Simulation summary

When Sn4S4SeTe3 (No. 156) (+2% equibiaxial strain in (0001)) is calculated with rev-vdW-DF2, the mean atomic volume is 27.2 Å3/atom.

When CrRuP (No. 62) is calculated with MACE-MPA-0 (machine-learned potential) (remark: doubtful: it relaxed to a cell whose proportions differ from the given one's by over 8%), the mean atomic volume is 12.7 Å3/atom.

When Nb5CuAl4 (No. 123) (-0.8% equibiaxial strain in (110)) is calculated with PET-OMat-S (machine-learned potential), the mean atomic volume is 16.6 Å3/atom.

When CdZrN2 (No. 156) is calculated with BLYP, the mean atomic volume is 14.7 Å3/atom.

We ran HSE06 on In3Se (R-3m) and found that its mean atomic volume is 27.0 Å3/atom.

We ran PBEsol on Li2CdSiS2Se2 (No. 9) (-0.75% equibiaxial strain in (001)) and found that its mean atomic volume is 21.5 Å3/atom.

We ran PBEsol on Nb3Cr3Ge2 (No. 155) and found that its mean atomic volume is 14.2 Å3/atom.

We ran PET-OMAD-S (machine-learned potential) on LuHgSn2 (No. 129) and found that its mean atomic volume is 23.4 Å3/atom.

When CrMn2Al5 (I4/mmm) is calculated with HSE06 (remark: doubtful), the mean atomic volume is 15.1 Å3/atom.

When C5H3Cl2N (Fmm2) is calculated with PET-MAD-S 1.6+D3(BJ) (machine-learned potential), the mean atomic volume is 13.8 Å3/atom.

We ran BEEF-vdW on Tl3CdBi (No. 11) and found that its mean atomic volume is 32.3 Å3/atom.

When hafnium monosilicide (No. 65) is calculated with optB88-vdW, the mean atomic volume is 18.0 Å3/atom. In the lab, HfSi (Pnma) shows a volume of 16.97 Å³/atom (diffraction).

We ran HSE06 on V7Cr (No. 139) and found that its mean atomic volume is 12.8 Å3/atom.

When LaLuNi4Ga2 (No. 187) is calculated with HSE12s, the mean atomic volume is 16.8 Å3/atom.

When Sb2Se2Te (R-3m) is calculated with r²SCAN+D3(BJ), the mean atomic volume is 28.8 Å3/atom. When Sb2Se2Te (R3m) is measured, the volume is 28.79 Å³/atom (diffraction).

We ran BEEF-vdW on UPt2Sn (No. 194) (+1.6% equibiaxial strain in (0001)) (remark: doubtful) and found that its mean atomic volume is 23.2 Å3/atom.

We ran EAM (force field) on Ti7W5 (Cmmm) and found that its mean atomic volume is 16.8 Å3/atom.

We ran PBEsol on Ba3FeSn2O9 (P-3m1) (at 10 GPa) and found that its mean atomic volume is 12.7 Å3/atom.

When V3Co7 (No. 12) (-1% equibiaxial strain in (100)) is calculated with PBEsol, the mean atomic volume is 10.5 Å3/atom.

We ran MACE-MPA-0 (machine-learned potential) on Mg5Y (No. 65) and found that its mean atomic volume is 24.6 Å3/atom.

When pyrochlore lanthanum zirconium oxide (-2% equibiaxial strain in (001)) is calculated with CHGNet 0.3.0 (machine-learned potential), the mean atomic volume is 14.4 Å3/atom. Experimentally, unstrained La2Zr2O7 (Fd-3m) has a volume of 14.26 Å³/atom (diffraction).

When Ta2Pd2AlIn (P-4m2) is calculated with r²SCAN+rVV10, the mean atomic volume is 18.8 Å3/atom.

We ran vdW-DF2 on NaAlSiSe4 (No. 82) and found that its mean atomic volume is 29.2 Å3/atom.

When PtAg3 (Pm-3m) (at 8 GPa) is calculated with PBEsol, the mean atomic volume is 15.4 Å3/atom.